## SrInAlTe4 (P4/nbm, no. 125)
PET-MAD-S 1.6+D3(BJ) (machine-learned potential) results
atomic volume: 34.5 Å3/atom

## Ti2VCN2 (I4/mmm, no. 139)
PBEsol results
atomic volume: 9.1 Å3/atom

## ZrInN2 (P4/nmm, no. 129)
PBEsol results
atomic volume: 12.2 Å3/atom

## trititanium aluminide (I4/mmm, no. 139)
EAM (force field) results
atomic volume: 17.2 Å3/atom
experimental value: Ti3Al (P63/mmc): volume 16.72 Å³/atom (300 K, diffraction)

## NiAl6 (R-3, no. 148)
TM results
atomic volume: 14.6 Å3/atom

## LuO2 (C2/m)
HSE06 results
atomic volume: 12.2 Å3/atom

## TlCoBiCl6 (P312)
HSE06 results
atomic volume: 31.6 Å3/atom

## LaInZnTe2Se (Pm, no. 6)
HSE06 results
atomic volume: 34.8 Å3/atom